SCAN gives cubic SrTiO3 (Pm-3m) a computed band gap Eg of 2.2 eV. Experiment gives SrTiO3 (Pm-3m) a band gap of 3.25 eV (cubic perovskite).
PET-MAD-S 1.6 (machine-learned potential) gives ZrS2 (Pca21, No. 29) an atomic volume of 20 A^3/atom.
PBE gives BiPb2TaO6 (Fm-3m) a mh* (harmonic average over directions) of 0.337 m_e.
PBE predicts that Zr5SrBa4O15 (Cmmm, No. 65) ((001) biaxial strain, ε = +1.5%) has a longest Zr–X distance (X = first-shell neighbor) of 2.152 Å and an εzz (z normal to the (001) plane) of -0.755 %.
PBEsol predicts that cubic SnBaO3 has an atomic volume of 14 A^3/atom. In experiments on SnBaO3 (Pm-3m), the volume is 13.87 Å³/atom (diffraction).
PBEsol predicts that Ge2HfTiO6 (Amm2, No. 38) has a computed direct band gap of 2.423 eV.
MACE-MPA-0 (machine-learned potential) gives PbSi4Ge5 (R3m, No. 160) a B0 of 68 GPa.
PBE gives Pb2Ge2C (Cm, No. 8) a theoretical density of 7.907 g/cm³, a nearest-neighbor distance averaged over all atoms of 2.340 Å, a unit-cell edge length a of 12.21 Å, a b-axis lattice constant of 3.501 Å, a c lattice constant of 11.91 Å and a conventional unit cell angle β of 109.5 deg.
PBEsol gives InScN2 (P-6m2, No. 187) a polycrystalline shear modulus in the Voigt-Reuss-Hill approximation of 60.86 GPa, a VRH Young's modulus of 161.8 GPa, an elastic stiffness c11 of 222.9 GPa, an elastic stiffness c12 of 155.8 GPa and an elastic stiffness c13 of 103.3 GPa.
PBEsol predicts that CsPbBr2I (Amm2) (-1.5% uniaxial strain along [100]) has an atomic volume of 43 A^3/atom.
LDA gives BiCsF4 (R-3m, No. 166) (at p = 6 GPa) a mh* (harmonic average over directions) of 1.540 m_e.
GFN1-xTB (tight binding) gives WSe3 (P4/ncc, No. 130) ((001) biaxial strain, ε = -1%) an atomic volume of 26 A^3/atom.